Computed values

Task: estimate the SevenNet-l3i5 (machine-learned potential) result for HfGe₂SiO₈ (P3, no. 143).
Answer: atomic volume 20.0 Å3/atom

Task: estimate the PET-OMAD-S (machine-learned potential) result for Sr₂BiNbO₆ (P4/mmm, no. 123) (at 5 gigapascals).
Answer: atomic volume 14.4 Å3/atom

Task: estimate the PET-OMat-S (machine-learned potential) result for cubic Rb3Bi (Fm-3m) (+0.75% uniaxial strain along [111]).
Answer: atomic volume 48.0 Å3/atom

Q: What does PBE+D3(BJ) give for cubic zinc(II) selenide?
A: The atomic volume is 22.7 Å3/atom.
In the lab, it shows a volume of 22.55 Å³/atom (diffraction).

Task: estimate the SevenNet-l3i5 (machine-learned potential) result for Zr2NbSiO8 (Cmmm).
Answer: atomic volume 11.6 Å3/atom

Task: estimate the GFN1-xTB (tight binding) result for GaAl4As5 (Imm2) (+1% uniaxial strain along [001]).
Answer: atomic volume 22.2 Å3/atom

Q: What does DFT-PBE give for BaPdF₄ (I4/mcm, no. 140)?
A: The atomic volume is 18.1 Å3/atom.

Task: estimate the DFT-PBE result for CdGeAs₂ (cadmium germanium arsenide) (Aem2, no. 39).
Answer: atomic volume 26.5 Å3/atom